First-principles data

We ran PBEsol+DMFT on Ni4 Ta1 (space group I4/m) and found that its maximum PM-phase persistent d-shell moment is 0.118 Bohr magnetons, its largest instantaneous d-electron local moment is 1.033 Bohr magnetons and its mass enhancement m*/m is 1.420.

When Ba2 Pt4 Si3 Ta1 (space group P-4m2) is calculated with PET-OMat-S (machine-learned potential), the mean atomic volume is 20.5 Å^3/atom.

When NaZnF3 (space group R3c) is calculated with LDA, the mean atomic volume is 11.3 Å^3/atom. Experimentally, NaZnF3 (Pnma) has a volume of 11.72 Å³/atom (293 K, diffraction).

We ran PBEsol on Al1 Ga1 In2 Te4 (space group Cm) and found that its volumetric mass density is 5.945 g/cm^3, its avg. NN distance rNN is 2.792 Å, its length of lattice vector a is 6.820 Å, its b-axis lattice constant is 12.10 Å, its cell length c is 6.605 Å and its β (conventional cell) is 121.0 deg.

When Al1 In2 Se3 (space group P1) (+3.6% axial strain in the [010] direction) is calculated with HSE06+D3, the mean atomic volume is 28.9 Å^3/atom.

We ran HSE06 on Heusler NbCo2Al (space group Fm-3m) (-1.5% axial strain in the [001] direction) and found that its magnetic moment is 0.50 μ_B/atom. As measured, unstrained NbCo2Al (L2_1, Fm-3m) has a saturation moment per atom of 0.338 μB.

When Cu4 Ge1 Hg2 Se8 Sn1 (space group Amm2) (sheared by +0.75% between the [010] and [100] axes) is calculated with HSE06, the theoretical E_gap is 0.40 eV.

We ran HSE06 on Pt4 Si5 V1 (space group P3m1) and found that its mean atomic volume is 15.9 Å^3/atom.

We ran r2SCAN on B1 Co2 (space group Fddd) and found that its magnetic moment is 0.90 μ_B/atom. In experiments on B1 Co2 (I4/mcm), the saturation moment per atom is 0.507 μB (printed per 3d atom).

When Co4 Fe4 Ni1 Pt1 (space group Amm2) is calculated with LDA, the theoretical E_gap is 0.00 eV.

We ran PET-OMat-S (machine-learned potential) on Mo2 Nb5 Ta1 W4 (space group I4mm) and found that its mean atomic volume is 17.1 Å^3/atom.

When kesterite Cu2ZnGeS4 (-3% axial strain in the [110] direction) is calculated with TASK, the theoretical lowest direct bandgap is 1.549 eV. Measurements on unstrained Cu2ZnGeS4 (I-4) find a band gap of 2.07 eV (300 K, optical transmission).

We ran PBE0 on Cd2 Lu1 O6 Sb1 (space group C2/m) (in the unit cell of Ca2LuSbO6) and found that its threshold energy for strong absorption (10 per micrometer) is 4.734 eV, its R(589 nm) is 10.58 %, its index of refraction n for 589 nm light is 1.964, its extinction coefficient k at 589 nm is 0.000, its index of refraction n for 193 nm light is 2.237 and its extinction coefficient k at 193 nm is 0.377.

We ran AM05 on CaZrO3 (space group Amm2) and found that its CBM effective mass is 1.17 mₑ.

When rock-salt CsF (space group Fm-3m) is calculated with AM05, the CBM effective mass is 0.41 mₑ.

When SrCaSb4O8 (space group Cm) is calculated with LDA (remark: doubtful), the CBM effective mass is 0.90 mₑ.

We ran PET-OMat-S (machine-learned potential) on ZnCdTe2 (space group P-4m2) (-1.5% uniaxial strain along [110]) and found that its E(ε) − E(0) is 0.628 meV atom⁻¹ and its uniaxial stress (tension positive) is -0.414 GPa.

We ran HSE06 on Zn3Se2Te (space group P3m1) and found that its CBM effective mass is 0.13 mₑ.

When SrAuSn2 (space group Cmcm) (+1% uniaxial strain along [100]) is calculated with r2SCAN, the length of lattice vector a is 4.755 Å, the b-axis lattice constant is 20.27 Å, the cell length c is 4.617 Å, the volumetric mass density is 7.791 g/cm^3, the avg. NN distance rNN is 2.932 Å and the shortest Au nearest-neighbour distance is 2.675 Å.

When Mg1 Rh2 Ta1 (space group P4/mmm) is calculated with PBEsol (remark: without LO-TO splitting), the maximum zone-center phonon frequency (no LO-TO splitting) is 295 cm⁻¹.

We ran HSE06 on Ag1 Ni4 Pd1 Sn8 (space group C2/m) (ε_biax = -3% in the (001) plane, all other strains zero) and found that its electronic DOS in a window of about ±0.4 eV centered on the Fermi energy is 0.250 states/eV per atom, its E(ε) − E(0) is 28.14 meV atom⁻¹ and its average in-plane stress (tensile positive) is -8.350 GPa.

We ran PBEsol+DMFT on Cr6In6P2N (space group C2/m) and found that its maximum PM-phase persistent d-shell moment is 3.134 Bohr magnetons and its largest instantaneous d-electron local moment is 3.463 Bohr magnetons.

When Ge1 Se3 Ti1 (space group R-3) (pressurized to 1.5 GPa) is calculated with rev-vdW-DF2, the mean atomic volume is 21.8 Å^3/atom.

We ran PBEsol on Ca3RuS6 (space group R-3c) and found that its mean atomic volume is 21.3 Å^3/atom.

When Hg3 Pb1 S1 Se3 (space group P3m1) (under biaxial strain of -1.5% in the (0001) plane) is calculated with PBE0 (remark: doubtful), the theoretical lowest direct bandgap is 1.327 eV.

We ran EV93 on Mg2LuAu2Ga2 (space group R-3m) (on the lattice of Mg2ScAu2Ga2) and found that its theoretical E_gap is 0.00 eV.

When hcp Mo is calculated with HSE06 (remark: doubtful: it includes the strain energy of another functional's geometry), the structural energy difference ΔE relative to the bcc phase is 564.2 meV atom⁻¹.

We ran LDA on Ag3 Fe1 (space group Pm-3m) (remark: not the ground state) and found that its formation energy is 0.42 eV/atom.

We ran HSE12 on Br1 O1 Sb1 (space group P4/nmm) and found that its CBM effective mass is 0.35 mₑ.

We ran PET-OMat-S (machine-learned potential) on Co4 Cr3 (space group I4/mmm) (remark: doubtful: it relaxed to a cell whose proportions differ from the given one's by over 8%; without LO-TO splitting) and found that its maximum zone-center phonon frequency (no LO-TO splitting) is 249 cm⁻¹.

We ran PET-OMAD-S (machine-learned potential) on Zr2NbSb (space group Ama2) and found that its formation energy is -0.42 eV/atom.

We ran r²SCAN+D3(BJ) on C6H3Br3 (space group C2/c) and found that its mean atomic volume is 16.1 Å^3/atom.